First-principles data

r2SCAN+D4 run on rhombohedral Mo3P2Te2 in R3m finished: cell volume per atom = 19 Å^3/atom
r²SCAN run on hexagonal TaTe (tantalum telluride) in P-6m2 finished: cell volume per atom = 21 Å^3/atom
r²SCAN run on GeO2 in I-42d finished: cell volume per atom = 16 Å^3/atom; vs measured: GeO2 (P42/mnm): volume = 9.26 Å³/atom (diffraction)
r²SCAN run on Hf4CN3 in Cmmm finished: cell volume per atom = 12 Å^3/atom